ZnMn2Si2 (Pmma, #51) by PBE → lattice constant a 4.966 Å, lattice constant b 3.968 Å, lattice constant c 6.608 Å
SrVBi2 (I4/mmm, #139), -1% equibiaxial strain in (001) by PBEsol → lattice constant a 4.500 Å, lattice constant c 22.67 Å, density 8.050 g/cm³, mean distance to the nearest neighbour 3.062 Å, shortest distance from Bi to its first shell of neighbours 2.807 Å, longest distance from Bi to its first shell of neighbours 3.480 Å
NiAs-type CrAs (P63/mmc, #194) by PBEsol → lattice constant a 3.584 Å, lattice constant c 5.534 Å, density 6.845 g/cm³, mean distance to the nearest neighbour 2.489 Å [observed: CrAs (B31 (MnP type), Pnma): density 6.81 g/cm³]
WPt6Al6 (Cm, #8), -1% equibiaxial strain in (001) by PBEsol → lattice constant a 10.27 Å, lattice constant b 7.623 Å, lattice constant c 6.418 Å, density 12.32 g/cm³, mean distance to the nearest neighbour 2.519 Å, shortest distance from W to its first shell of neighbours 2.619 Å
In3NPAs (Cm), +0.8% uniaxial strain along [001] by PBE → lattice constant a 13.46 Å, lattice constant b 4.029 Å, lattice constant c 5.727 Å, density 5.485 g/cm³, mean distance to the nearest neighbour 2.348 Å, shortest distance from P to its first shell of neighbours 2.556 Å
Cr2Ru2Al3B2 (P4/mmm) by PBE → lattice constant a 8.481 Å, lattice constant c 2.939 Å
CaFe2O4-type CaV2O4 by PBE+U → lattice constant a 9.284 Å, lattice constant b 3.097 Å, lattice constant c 10.82 Å [observed: a = 9.2, b = 3.01, c = 10.66 Å (diffraction, on the paper's own axes)]
LaAgO2 (R-3m, #166), 10 GPa by PBEsol → lattice constant a 3.678 Å, lattice constant c 17.86 Å, density 6.639 g/cm³, mean distance to the nearest neighbour 2.065 Å
HfZrSi3 (Cc, #9) by r2SCAN → lattice constant a 5.496 Å, lattice constant b 13.29 Å, lattice constant c 5.216 Å, density 7.244 g/cm³, mean distance to the nearest neighbour 2.574 Å, β of the conventional cell 121.5 °
AlBN2 (P3m1) by PBE+D3(BJ) → lattice constant a 2.864 Å, lattice constant c 20.46 Å, density 2.255 g/cm³, mean distance to the nearest neighbour 1.656 Å
zinc-blende Si0.5Ge0.5, +1% uniaxial deformation along [111] by PBEsol → lattice constant a 5.569 Å, density 3.873 g/cm³, mean distance to the nearest neighbour 2.409 Å, shortest distance from Si to its first shell of neighbours 2.409 Å, longest distance from Si to its first shell of neighbours 2.421 Å, mean transverse strain -0.168 %
wurtzite CdSe (P63mc, #186), +1.5% equibiaxial strain in (0001) by PBEsol → lattice constant a 4.360 Å, lattice constant c 6.917 Å, density 5.582 g/cm³, mean distance to the nearest neighbour 2.642 Å, shortest distance from Cd to its first shell of neighbours 2.642 Å, longest distance from Cd to its first shell of neighbours 2.646 Å [observed: unstrained CdSe (P63mc): density 5.66 g/cm³; unstrained CdSe (wurtzite, P63mc): a = 4.3, c = 7.007 Å]
NiSi3P4 (I-42m, #121), +1.5% uniaxial deformation along [110] by LDA → lattice constant a 5.177 Å, lattice constant c 10.24 Å, density 3.229 g/cm³, mean distance to the nearest neighbour 2.182 Å, shortest distance from Ni to its first shell of neighbours 2.133 Å, longest distance from Ni to its first shell of neighbours 2.135 Å [observed: unstrained NiSi3P4 (tetragonal famatinite type, I-42m): a = 5.155, c = 10.345 Å (300 K, powder XRD)]
Y2Se3 (Pnma, #62) by rev-vdW-DF2 → lattice constant a 11.10 Å, lattice constant b 4.005 Å, lattice constant c 10.89 Å, density 5.687 g/cm³, mean distance to the nearest neighbour 2.890 Å, shortest distance from Y to its first shell of neighbours 2.869 Å [observed: Y2Se3 (Fddd): density 5.13 g/cm³]
Cs2PbCdCl6 (P4/mmm, #123), +0.5% equibiaxial strain in (001) by PBEsol → lattice constant a 5.502 Å, lattice constant c 10.67 Å, density 4.105 g/cm³, mean distance to the nearest neighbour 2.865 Å, shortest distance from Cl to its first shell of neighbours 2.500 Å, longest distance from Cl to its first shell of neighbours 2.751 Å
dolomite-type BaB2TiO6 by PBEsol → lattice constant a 5.028 Å, lattice constant c 16.30 Å, density 4.226 g/cm³, mean distance to the nearest neighbour 1.571 Å, shortest distance from O to its first shell of neighbours 1.376 Å, longest distance from O to its first shell of neighbours 1.376 Å [observed: a = 5.026, c = 16.397 Å (single crystal, single-crystal X-ray diffraction)]